Computed values

## Au3Cu [Pm-3m], +2% biaxial strain in the (110) plane, other dimensions held
r2SCAN results
lowest zone-center optical phonon frequency (negative if imaginary): 66.35 cm⁻¹

## 2H-NbSe2 [P6_3/mmc, #194], +3% (0001) biaxial strain
GFN1-xTB (tight binding) results
mean density of states in a window of roughly ±0.2 eV centred on EF: 1.621 states/eV per atom
mean in-plane normal stress in the tension-positive convention: 2.825 GPa

## KAuTe2 [P4/mbm, #127], constrained to the KAuSe2 lattice
r2SCAN results
remark: without LO-TO splitting
maximum zone-center phonon frequency (no LO-TO splitting): 199 cm⁻¹

## FeCd2Ag [P4/mmm], +1% biaxial strain in the (001) plane
r²SCAN-L results
magnetization M: 0.65 μB per atom

## CdBe2STe2 [C222, #21]
PBEsol results
volume: 20.7 Å3/atom

## hexagonal Al4SiC4, -0.75% (0001) biaxial strain
r2SCAN results
volume: 11.1 Å3/atom
observed: unstrained Al4SiC4 (P63mc): volume 11.20 Å³/atom (298 K, diffraction)

## defect chalcopyrite MgGa2Se4
r²SCAN+D3(BJ) results
hole effective mass mh* harmonically averaged over directions: 0.973 m_e

## ordered Zr0.5Ti0.5NiGe2 [P4mm, #99], under 10 GPa pressure
LDA results
volume: 13.7 Å3/atom